First-principles data

Calculations on TiGeO4 in P-421m (-2.25% biaxial strain in the (001) plane, other dimensions held) with PBE0 yield a theoretical smallest valence-to-conduction band gap at the same k-point of 4.030 eV. Calculations on Ga2ScPO7 in Cm with DFT-LDA yield a theoretical smallest valence-to-conduction band gap at the same k-point of 4.123 eV. With HSE06@PBE, we obtain for MgCdZn2S4 in Amm2 (+3.6% biaxial strain in the (010) plane, other dimensions held) a theoretical smallest valence-to-conduction band gap at the same k-point of 2.614 eV. With GGA-PBE, we obtain for SiO2 in Pccn a theoretical smallest valence-to-conduction band gap at the same k-point of 5.611 eV. Experimentally, SiO2 (P42/mnm) has an optical gap of 8.75 eV (single crystal, 290 K, optical absorption threshold).